Compound & Space group & System & Theory & Remark & Result & measured \\
\hline
MoWSe3Te & #156 & - & rev-vdW-DF2 & - & lattice constant a 3.361 Å; c lattice constant 13.29 Å; calculated density 8.229 g/cm3; mean nearest-neighbour distance 2.579 Å; minimum first-shell distance around W 2.549 Å; longest W–X distance (X = first-shell neighbor) 2.720 Å & - \\
L12 Ir3Zr & #221 & - & DFT-PBE & - & lattice constant a 3.978 Å; calculated density 17.62 g/cm3; mean nearest-neighbour distance 2.813 Å; minimum first-shell distance around Ir 2.813 Å; longest Ir–X distance (X = first-shell neighbor) 2.813 Å & a = 3.943 Å (Cu3Au type) \\
Ni2Mn15Sm2 & #166 & - & DFT-PBE & - & lattice constant a 8.690 Å; c lattice constant 11.63 Å & - \\
MoNbS4 & #187 & uniaxial strain ∥ [11-20]: +0.75% & PBE+D3(BJ) & - & lattice constant a 3.224 Å; c lattice constant 11.94 Å; calculated density 4.874 g/cm3; mean nearest-neighbour distance 2.430 Å; minimum first-shell distance around Nb 2.447 Å; longest Nb–X distance (X = first-shell neighbor) 2.452 Å & - \\
Sn2ZnNi & #164 & (11-20)-plane biaxial strain: -1% & DFT-PBEsol & - & lattice constant a 4.143 Å; c lattice constant 4.928 Å; calculated density 8.117 g/cm3; mean nearest-neighbour distance 2.537 Å; minimum first-shell distance around Zn 2.464 Å; longest Zn–X distance (X = first-shell neighbor) 2.799 Å & - \\
VTa2N3 & #164 & at 1.5 GPa & DFT-PBEsol & - & lattice constant a 3.032 Å; c lattice constant 7.409 Å; calculated density 12.81 g/cm3; mean nearest-neighbour distance 2.128 Å; average Ta-site bond length (6 nearest neighbors) 2.171 Å & - \\
Ti2WHfO8 & #8 & uniaxial strain ∥ [010]: +4.5% & DFT-r2SCAN & - & lattice constant a 12.08 Å; b lattice parameter 4.110 Å; c lattice constant 6.583 Å; calculated density 6.196 g/cm3; mean nearest-neighbour distance 1.911 Å; minimum first-shell distance around O 1.759 Å & - \\
perovskite-type InSc3B & - & at 6 GPa & DFT-r2SCAN & - & lattice constant a 4.588 Å; calculated density 4.479 g/cm3; mean nearest-neighbour distance 2.484 Å; minimum first-shell distance around B 2.294 Å; longest B–X distance (X = first-shell neighbor) 2.294 Å; volumetric change -6.245 % & InSc3B (Pm-3m) at ambient pressure: a = 4.56 Å (diffraction) \\
ZnCd2MgO4 & #6 & (100)-plane biaxial strain: +1.6% & DFT-PBEsol & - & lattice constant a 5.093 Å; b lattice parameter 3.462 Å; c lattice constant 6.227 Å; calculated density 5.724 g/cm3; mean nearest-neighbour distance 2.031 Å; minimum first-shell distance around Cd 2.190 Å & - \\
Li7VAs4 & C2/c & - & DFT-PBE & - & lattice constant a 13.35 Å; b lattice parameter 6.048 Å; c lattice constant 11.98 Å; lattice parameter β (conventional cell) 116.7 deg & - \\
GeSiO4 & #5 & uniaxial strain ∥ [001]: -3% & DFT-PBE & - & lattice constant a 4.998 Å; b lattice parameter 9.057 Å; c lattice constant 8.259 Å; calculated density 2.927 g/cm3; mean nearest-neighbour distance 1.652 Å; minimum first-shell distance around O 1.612 Å & - \\
WC-type CrC & #187 & (0001)-plane biaxial strain: -2% & DFT-PBEsol & - & lattice constant a 2.619 Å; c lattice constant 2.629 Å; calculated density 6.808 g/cm3; mean nearest-neighbour distance 2.003 Å; minimum first-shell distance around Cr 2.003 Å; longest Cr–X distance (X = first-shell neighbor) 2.003 Å & - \\
RuLaSi & #129 & (001)-plane biaxial strain: -1.5% & DFT-PBEsol & - & lattice constant a 4.147 Å; c lattice constant 7.119 Å; calculated density 7.273 g/cm3; mean nearest-neighbour distance 2.624 Å; minimum first-shell distance around Ru 2.396 Å; longest Ru–X distance (X = first-shell neighbor) 2.396 Å & unstrained RuLaSi (P4/nmm): a = 4.211, c = 7.078 Å (diffraction) \\
GaAl3S6 & #146 & uniaxial strain ∥ [0001]: +1.5% & DFT-PBE & - & lattice constant a 6.091 Å; c lattice constant 16.80 Å; calculated density 3.167 g/cm3; mean nearest-neighbour distance 2.400 Å; minimum first-shell distance around S 2.392 Å; longest S–X distance (X = first-shell neighbor) 2.589 Å & - \\
AlGa3O6 & #8 & uniaxial strain ∥ [010]: +2% & DFT-PBEsol & - & lattice constant a 12.03 Å; b lattice parameter 3.066 Å; c lattice constant 5.777 Å; calculated density 5.338 g/cm3; mean nearest-neighbour distance 1.858 Å; minimum first-shell distance around Ga 1.834 Å & - \\
Sn2S3Se & #46 & (001)-plane biaxial strain: +0.5% & DFT-PBE & - & lattice constant a 7.644 Å; b lattice parameter 10.69 Å; c lattice constant 7.460 Å; calculated density 4.494 g/cm3; mean nearest-neighbour distance 2.623 Å; minimum first-shell distance around Sn 2.598 Å & - \\
ReMoTe4 & #187 & at 0.5 GPa & rVV10 & - & lattice constant a 3.650 Å; c lattice constant 13.77 Å; calculated density 8.287 g/cm3; mean nearest-neighbour distance 2.750 Å; minimum first-shell distance around Mo 2.773 Å; longest Mo–X distance (X = first-shell neighbor) 2.773 Å & - \\
ScGe2SbTe5 & #156 & uniaxial strain ∥ [11-20]: +1% & rev-vdW-DF2 & - & lattice constant a 4.217 Å; c lattice constant 17.01 Å; calculated density 5.984 g/cm3; mean nearest-neighbour distance 2.925 Å; minimum first-shell distance around Sc 2.886 Å; longest Sc–X distance (X = first-shell neighbor) 3.025 Å & - \\
MoWTe4 & - & sheet & DFT-PBEsol & - & lattice constant a 3.494 Å; b lattice parameter 6.053 Å; mean nearest-neighbour distance 2.708 Å; thickness d from the bottommost to the topmost atom 3.618 Å & - \\
IrPtSi2 & P21/m & - & DFT-PBEsol & - & lattice constant a 5.421 Å; b lattice parameter 3.550 Å; c lattice constant 6.034 Å; calculated density 12.69 g/cm3; mean nearest-neighbour distance 2.408 Å; lattice parameter β (conventional cell) 90.60 deg & - \\
LaBa2SbO6 & #12 & at 12 GPa & DFT-PBEsol & - & lattice constant a 10.24 Å; b lattice parameter 5.887 Å; c lattice constant 6.019 Å; calculated density 7.086 g/cm3; mean nearest-neighbour distance 2.135 Å; minimum first-shell distance around La 2.283 Å & - \\
Hg4S2SeTe & P3m1 & - & DFT-PBE & - & lattice constant a 4.403 Å; c lattice constant 28.93 Å; calculated density 7.338 g/cm3; mean nearest-neighbour distance 2.654 Å; minimum first-shell distance around S 2.578 Å; longest S–X distance (X = first-shell neighbor) 2.659 Å & - \\
Zn2SbI & #187 & at 0.5 GPa & DFT-PBEsol & - & lattice constant a 4.028 Å; c lattice constant 6.871 Å; calculated density 6.527 g/cm3; mean nearest-neighbour distance 2.817 Å & - \\
ZnSnCd2O4 & #6 & (001)-plane biaxial strain: +2.4% & r²SCAN+D3(BJ) & - & lattice constant a 5.951 Å; b lattice parameter 3.502 Å; c lattice constant 5.704 Å; calculated density 6.612 g/cm3; mean nearest-neighbour distance 2.060 Å; minimum first-shell distance around Zn 1.929 Å & - \\
CoRuPt2Si4 & #6 & at 12 GPa & DFT-PBE & - & lattice constant a 5.417 Å; b lattice parameter 3.207 Å; c lattice constant 6.109 Å; calculated density 10.37 g/cm3; mean nearest-neighbour distance 2.348 Å; average Co-site bond length (10 nearest neighbors) 2.556 Å & - \\
Zn2SSe & #156 & - & DFT-r2SCAN & - & lattice constant a 3.903 Å; c lattice constant 6.409 Å; calculated density 4.749 g/cm3; mean nearest-neighbour distance 2.364 Å; minimum first-shell distance around Zn 2.333 Å; longest Zn–X distance (X = first-shell neighbor) 2.456 Å & - \\
ZnMgO2 & #141 & - & DFT-PBEsol & - & lattice constant a 4.234 Å; c lattice constant 8.506 Å; calculated density 5.300 g/cm3; mean nearest-neighbour distance 2.101 Å & - \\
GaInAs2 & #8 & - & DFT-PBEsol & - & lattice constant a 13.76 Å; b lattice parameter 4.148 Å; c lattice constant 7.213 Å; calculated density 5.478 g/cm3; mean nearest-neighbour distance 2.498 Å; lattice parameter β (conventional cell) 99.89 deg & - \\
CuNi & #187 & - & DFT-PBEsol & doubtful & lattice constant a 2.474 Å; c lattice constant 20.50 Å; calculated density 9.336 g/cm3; mean nearest-neighbour distance 2.465 Å; minimum first-shell distance around Cu 2.474 Å; longest Cu–X distance (X = first-shell neighbor) 2.542 Å & - \\
Li8HfO6 & R-3 & +1.2% biaxial strain in the (0001) plane & DFT-PBEsol & - & lattice constant a 5.506 Å; c lattice constant 15.22 Å; calculated density 4.112 g/cm3; mean nearest-neighbour distance 1.942 Å; minimum first-shell distance around Li 1.897 Å; longest Li–X distance (X = first-shell neighbor) 2.621 Å & - \\
Ge3C & #156 & at 8 GPa & DFT (LDA) & - & lattice constant a 3.476 Å; c lattice constant 11.80 Å; calculated density 6.181 g/cm3; mean nearest-neighbour distance 2.086 Å; minimum first-shell distance around C 1.945 Å; longest C–X distance (X = first-shell neighbor) 2.082 Å & - \\
Pb2HfSnO6 & Pmm2 & +1.6% uniaxial strain along [100] & DFT-PBEsol & - & lattice constant a 4.162 Å; b lattice parameter 8.124 Å; c lattice constant 4.134 Å; calculated density 9.592 g/cm3; mean nearest-neighbour distance 2.133 Å; minimum first-shell distance around Sn 2.013 Å & - \\